First-principles data

Crystal  Space group  System  Theory  Computed band gap [eV]  observed
InGa2Al3As5P  Cm  -  r2SCAN  1.22  -
LaLuO3  P3m1  -  PBE0@PBE  6.73  LaLuO3 (Pnma): optical gap 5.6 eV (at an unstated temperature, on a single crystal)
lithium hexafluorozirconate (Li2ZrF6)  P-31m, trigonal  (10-10) surface, film 12.9 angstroms in thickness  PBEsol  6.77  -
zirconia (ZrO2)  P4_2/nmc, tetragonal  -  PBE  4.04  band gap 5.8 eV (tetragonal)
MgCd2C3N6  C2/m, monoclinic  -  LDA  2.28  -
Au3Bi  Pmmn  (100) surface, 11.6 Å film  LDA  0.00  -
Bi4SeTe5  Pm  sheet, 2 layers  PBE+D3  0.56  -
3R-molybdenum diselenide  -  freestanding sheet, 4L  PBE0@PBE  1.93  MoSe2 (R3m): optical gap 1.54 eV (nanostructure, 1 layer, photoluminescence)
hafnium nitride (HfN)  P6_3mc, hexagonal  (11-20) surface, film 3.5 angstroms in thickness  rev-vdW-DF2  0.00  bulk HfN (Fm-3m): band gap 0 eV (a metal, no gap)
Sr2HfSnO6(100) surface  I4/m, tetragonal  film 11.4 angstroms in thickness  PBEsol  2.73  -
Sc3TaO7  C222_1, orthorhombic  -  PBEsol0  5.70  -
tetragonal zircon BiVO4  I41/amd  -  r2SCAN  2.94  -